Calculated properties

Crystal  Symmetry  Case  Functional  Remark  Result  expt.
TiW₂Si₂C₅  R3m  uniaxial strain ∥ [0001]: +2%  DFT-r2SCAN  -  average volume per atom 12.0 Å³/atom  -
In₃B₂As₄Sb  R3m  -  LAK  doubtful  average DOS within approximately ±0.2 eV of the Fermi level 0.043 states/eV per atom  -
sodium scandium indium chloride (NaScIn₂Cl₆)  R3  -  PET-MAD-S 1.6 (machine-learned potential)  -  arithmetic mean of the Voigt and Reuss shear moduli 6.09 GPa; Young's modulus (Voigt–Reuss–Hill average) 16.29 GPa; elastic stiffness coefficient c11 29.44 GPa; elastic stiffness coefficient c12 19.71 GPa; elastic stiffness coefficient c13 11.97 GPa; elastic stiffness coefficient c33 16.43 GPa  -
AlGaIn₂Sb₃P  P1  -  DFT-PBEsol  -  arithmetic mean of the Voigt and Reuss shear moduli 27.84 GPa; Young's modulus (Voigt–Reuss–Hill average) 71.11 GPa; frequency of the highest optical mode at Γ in the computed cell 386.9 cm⁻¹; mixing enthalpy with respect to I4̄ In₂GaAlP₄ and I4̄ In₂GaAlSb₄ 22.40 meV/atom; isotropic Poisson ratio (VRH) 0.277; calculated Vickers hardness (empirical relation) 4.203 GPa  -
Ba-Al compound BaAl₄  I4/mmm  -  PET-OMAD-S (machine-learned potential)  -  average volume per atom 22.9 Å³/atom  -
Sc-Ag-Al compound ScAgAl  P6̄m2  -  optB88-vdW  -  ΔEf -0.41 eV per atom  -
aluminum oxide (AlO)  Immm  lattice parameters set to GaO values  DSH  -  calculated band-gap energy 4.10 eV  -
Ta-Cu-Zn compound TaCuZn₂  P4/mmm  -  PET-OMAD-S (machine-learned potential)  -  elastic stiffness coefficient c44 104.8 GPa; isotropic Poisson ratio (VRH) 0.340; longitudinal wave velocity of the polycrystalline aggregate 4.346 km/s; aggregate shear-wave velocity VS 2.138 km/s; Debye temperature (elastic) 297.3 K  -
zinc-blende GaN  F-43m  +2.4% biaxial strain in the (110) plane, other dimensions held  PBEsol+D3(BJ)  without LO-TO splitting  top zone-centre optical mode 519 cm⁻¹  unstrained GaN (F-43m): highest zone-centre phonon 552 cm⁻¹
Ir3PtGa4  P4/mmm  -  DFT-HSE06  -  calculated band-gap energy 0.00 eV  -
Li2CdI4  C2/m  -  DFT-PBEsol  -  compression modulus 16 GPa  -
W-Cu-Ga compound W₂CuGa  Pmmm  -  optPBE-vdW  -  average volume per atom 15.0 Å³/atom  -